Simulation summary

Task: estimate the DFT-HSE06 result for Sc2VO5 (Cmcm).
Answer: computed VBM–CBM gap 2.7 eV

In the lab, BiOI (P4/nmm) shows a band gap of 1.76 eV (indirect).
Task: estimate the r²SCAN+rVV10 result for tetragonal BiOI.
Answer: computed VBM–CBM gap 1.9 eV

Task: estimate the DFT-HSE06 result for BaZn2N2 (Pnma).
Answer: computed VBM–CBM gap 1.8 eV

Q: What does DFT-HSE06 give for LiCuO2 (Pnma)?
A: The computed VBM–CBM gap is 2.5 eV.

Q: What does DFT-HSE06 give for CaLaAlTiO6 (Pc)?
A: The computed VBM–CBM gap is 4.8 eV.

Q: What does r²SCAN+rVV10 give for Ba3NF3 (R-3)?
A: The computed VBM–CBM gap is 0.8 eV.

Q: What does DFT-HSE06 give for Gd8Lu4Al17Si3O45N3 (P1)?
A: The computed VBM–CBM gap is 4.9 eV.

Q: What does DFT-r2SCAN give for Co2ZrGe (Pnma)?
A: The computed VBM–CBM gap is 0.0 eV.

Q: What does DFT-HSE06 give for K9Al3H4F14 (P21/c)?
A: The computed VBM–CBM gap is 5.1 eV.

Q: What does DFT-HSE06 give for LuZn8Co15S32 (R-3m)?
A: The computed VBM–CBM gap is 1.6 eV.

Q: What does DFT-HSE06 give for MnSn2O5 (Cmcm)?
A: The computed VBM–CBM gap is 1.6 eV.

When LaOBr (P4/nmm) is measured, the band gap is 5.35 eV (powder, diffuse reflectance).
Q: What does DFT-HSE06 give for LaOBr (P4/nmm)?
A: The computed VBM–CBM gap is 5.3 eV.